DFT results

Calculations on tetragonal Li4Cd2SnPd in P4/mmm, no. 123 with MACE-MPA-0 (machine-learned potential) yield an energy of mixing from Li2CdPd and Li2CdSn in the Fm-3m structure of 9.664 meV/atom.
With r2SCAN, we obtain for the neutral v_Ta defect in rocksalt tantalum carbide (32-atom simulation cell) a density of states within about 0.4 eV of the Fermi level of 0.302 states/eV per atom.
With MACE-MPA-0 (machine-learned potential), we obtain for B3 zinc oxide a volume of 12.4 Å³ per atom. As measured, ZnO (P63mc) has a volume of 11.90 Å³/atom (298 K, diffraction).
Calculations on the (001) surface of MgGeO3 in C2/m (17.8 Å film) with PBE yield an electron affinity of 4.55 eV.
Calculations on a (110)-oriented surface of orthorhombic Ti2CuAl in Pmmm, no. 47 (slab thickness = 7.0 Å) with PBE yield a surface energy of 1.71 J/m².
With r2SCAN, we obtain for a (010)-oriented surface of monoclinic PtPdMg2 in C2/m, no. 12 (slab thickness = 6.0 Å) (remark: doubtful: it includes the strain energy of another functional's geometry) a surface energy of 1.15 J/m².
With PBEsol, we obtain for Mg3SeO6 in R-3 an elastic constant C44 of 84.85 GPa, a highest zone-centre vibration of the computed cell of 743.8 cm⁻¹, a Poisson's ratio (Hill average) of 0.252, a longitudinal speed of sound in a polycrystal of 7.871 km/s, a transverse speed of sound in a polycrystal of 4.532 km/s and an elastic Debye temperature of 689.6 K.
Calculations on the In_Lu defect (4-fold site) in monoclinic GaLuO3 in Cm, no. 8 (1-in-6 replacement) with PBEsol (remark: doubtful) yield a theoretical widest gap near the Fermi level of 1.845 eV and a theoretical gap between filled and empty levels of 1.845 eV.
Calculations on Cd4Zn4S6TeSe in Fmm2 with PBE (remark: doubtful) yield a hole mass (harmonic mean over directions) of 0.292 m_e.
With PET-OMAD-S (machine-learned potential), we obtain for tetragonal ordered Hf0.5Zr0.5N in I41/amd, no. 141 a bulk modulus of 255 GPa.
Calculations on a (100)-oriented surface of orthorhombic ordered W0.5Mo0.5N in Imm2, no. 44 (slab thickness = 4.3 Å) with PBE yield a surface energy of 1.94 J/m².
With r2SCAN+rVV10, we obtain for a freestanding sheet of monoclinic BiSbSeTe2 in P21/m, no. 11 (2 ML) an ionization potential of 5.16 eV.
Calculations on a (11-20)-oriented surface of trigonal ordered Ga0.5Al0.5Bi in P3m1, no. 156 (slab thickness = 6.7 Å) with RPBE (remark: doubtful: it includes the strain energy of another functional's geometry) yield a surface energy of 0.20 J/m².
With PBE, we obtain for the (010) surface of CoNiGeSi in Pmc21 (17.4 Å film) a density of states within about 0.2 eV of the Fermi level of 0.358 states/eV per atom.
Calculations on tetragonal YNi2Si2 in I4/mmm, no. 139 with PW91 yield a density of states within about 0.2 eV of the Fermi level of 0.623 states/eV per atom.
With PBEsol, we obtain for rhombohedral germanium telluride a theoretical band gap of 0.50 eV. When it is measured, the band gap is 0.6 eV (distorted rock salt).